First-principles data

PBEsol gives Li₄NbO₄ (I4/m) (+3% biaxial strain in the (001) plane, other dimensions held) an electronic density of states near the Fermi level (within about 0.2 eV) of 0.031 states/eV per atom, an E(ε) − E(0) of 9.344 meV atom⁻¹ and an average in-plane normal stress (+ tensile, − compressive) of 5.034 GPa.

PBE predicts that TaWCN (Cm) has a ΔEf of -0.60 eV per atom.

r2SCAN gives W2IrPt (Pmm2) (+1% uniaxial strain along [010]) a longest Ir–neighbour distance in the first coordination sphere of 2.815 Å and an average Poisson strain of -0.241 %.

r2SCAN+rVV10 gives a freestanding sheet of NbWS₂Se₂ (+0.75% biaxial strain in its plane) an electronic density of states near the Fermi level (within about 0.2 eV) of 0.536 states/eV per atom.

PET-MAD-S 1.6 (machine-learned potential) predicts that barium disilicide (P6/mmm) has a V/N of 25.0 A^3/atom. Experimentally, it has a volume of 26.87 Å³/atom (diffraction).

PET-OMat-S (machine-learned potential) gives HfZr₃C₃N (R3m) a lowest optical-branch frequency at the BZ center (negative for an imaginary mode) of 94.54 1/cm.

PBE predicts that BaSrZrTiO₆ (P4/n) (remark: doubtful: it includes the strain energy of another functional's geometry) has a total-energy difference E − E(ordered I4̄) of -3.990 meV atom⁻¹.

PBEsol gives YAlO3 (R-3c) (-3.6% uniaxial strain along [0001]) a lattice parameter along the a axis of 5.292 Å, a c-axis lattice parameter of 12.14 Å, a theoretical density of 5.544 g/cm³, a mean nearest-neighbor separation of 1.949 Å, a smallest first-neighbour distance of aluminum of 1.878 Å and a longest Al–neighbour distance in the first coordination sphere of 1.878 Å. Measurements on unstrained YAlO3 (perovskite, Pnma) find a density of 5.35 g/cm³ (from unit-cell volume).

PBE predicts that Re₂MoO₉ (Cmmm) has a theoretical density of 5.620 g/cm³, a mean nearest-neighbor separation of 1.897 Å, a lattice parameter along the a axis of 7.396 Å, a cell length b of 12.88 Å, a c-axis lattice parameter of 3.800 Å and a mean distance d_avg of the 6 nearest atoms from the Re site of 1.899 Å.

optB86b-vdW predicts that TiSnS₄ (P3̄m1) has a lowest optical-branch frequency at the BZ center (negative for an imaginary mode) of 27.07 1/cm.

WC gives a freestanding sheet of copper(II) iodide an electronic density of states near the Fermi level (within about 0.2 eV) of 0.849 states/eV per atom.

vdW-DF-cx predicts that InAlAsSb (Pmm2) (at 2 GPa) has an electronic density of states near the Fermi level (within about 0.2 eV) of 0.399 states/eV per atom.

PBE gives barium carbide (I4/mmm) (on the lattice of SrC2) (remark: without LO-TO splitting) a highest optical phonon frequency at Γ of 1913 1/cm.

r2SCAN gives Pt₃NiGe₂Si₂ (Pm) (-1.5% biaxial strain in the (001) plane) an electronic density of states near the Fermi level (within about 0.2 eV) of 0.269 states/eV per atom.

PET-OMat-S (machine-learned potential) gives HfCoSi (F4̄3m) a bulk modulus B0 of 144 GPa.

LDA gives CdSnO3 (C2/m) (+2% biaxial strain in the (001) plane) (remark: doubtful) an E(ε) − E(0) of 6.253 meV atom⁻¹.

RPBE predicts that NaCl-type hafnium carbide (-1% biaxial strain in the (001) plane) has a V/N of 12.6 A^3/atom.

PBE predicts that lautite (CuAsS) (Pnma) (-1% biaxial strain in the (010) plane) has a V/N of 19.8 A^3/atom. Measurements on unstrained CuAsS (Pnma) find a volume of 19.35 Å³/atom (298 K, diffraction).

PBEsol predicts that cadmium telluride (+2% biaxial strain in the (111) plane) has a calculated energy gap of 0.51 eV. When unstrained CdTe (F-43m) is measured, the band gap is 1.51 eV (single crystal, 300 K, optical absorption).

LAK gives CuWO3 (Pm-3m) (remark: doubtful: it includes the strain energy of another functional's geometry) a ΔEf of -1.54 eV per atom.

LDA gives silver a bulk modulus B0 of 136 GPa. In the lab, it shows a bulk modulus of 102 GPa (fcc, 298 K, from elastic constants).

PBE predicts that Fe₆AlPN₂ (I4̄2m) has a ΔEf of -0.27 eV per atom.

PBE+D3(BJ) gives InVTe₄ (P2/m) (+2.25% biaxial strain in the (001) plane, other dimensions held) a mean nearest-neighbor separation of 2.736 Å, a smallest first-neighbour distance of tellurium of 2.661 Å and a longest Te–neighbour distance in the first coordination sphere of 2.991 Å.

PBEsol gives cubic perovskite cesium lead fluoride a lattice parameter along the a axis of 4.804 Å, a theoretical density of 5.947 g/cm³, a mean nearest-neighbor separation of 2.601 Å, a smallest first-neighbour distance of lead of 2.402 Å and a longest Pb–neighbour distance in the first coordination sphere of 2.402 Å. Experimentally, it has a = 4.803 Å (298 K, neutron powder diffraction) and a density of 6 g/cm³.

LAK gives IrAgCuIn (Pmmm) an electronic density of states near the Fermi level (within about 0.2 eV) of 0.257 states/eV per atom and a Fermi-surface average of vF of 7.409 10⁵ m/s.

PBE predicts that FeB-type titanium monosilicide (-1.2% biaxial strain in the (100) plane) has a lattice parameter along the a axis of 6.609 Å, a cell length b of 3.607 Å, a c-axis lattice parameter of 4.951 Å, a theoretical density of 4.275 g/cm³, a mean nearest-neighbor separation of 2.468 Å and a smallest first-neighbour distance of silicon of 2.392 Å. In the lab, TiSi (Pnma) shows a = 6.55, b = 3.64, c = 4.99 Å (published cell of synthetic TiSi, on the paper's own axes). In the lab, unstrained TiSi (orthorhombic, Pnma) shows a density of 4.34 g/cm³ (printed as specific gravity).

r2SCAN predicts that RuCo2PdSi8 (Pmmm) (at 8 GPa) has a V/N of 13.2 A^3/atom.

SevenNet-l3i5 (machine-learned potential) predicts that zinc blende ZnS (F4̄3m) (-1.6% uniaxial strain along [110]) has a V/N of 20.1 A^3/atom. When unstrained ZnS (F-43m) is measured, the volume is 19.84 Å³/atom (diffraction).

MACE-MPA-0 (machine-learned potential) gives LGSe (Ibam) a ΔEf of -0.86 eV per atom.

SCAN gives Ba₂NbTiO₆ (P4/mmm) (+2% biaxial strain in the (110) plane, other dimensions held) a calculated energy gap of 0.00 eV.

HSE06@PBE predicts that CsCl-type potassium iodide (+0.8% biaxial strain in the (110) plane) has a calculated energy gap of 4.29 eV. In the lab, unstrained KI (B1 (NaCl-type), Fm-3m) shows a band gap of 6.2 eV.

CHGNet 0.3.0 (machine-learned potential) gives ordered W₀.₇₅Mo₀.₂₅O₃ (Pmmm) (+1% uniaxial strain along [100], other dimensions held) an E(ε) − E(0) of 2.225 meV atom⁻¹ and a uniaxial normal stress (compression negative) of 5.104 GPa.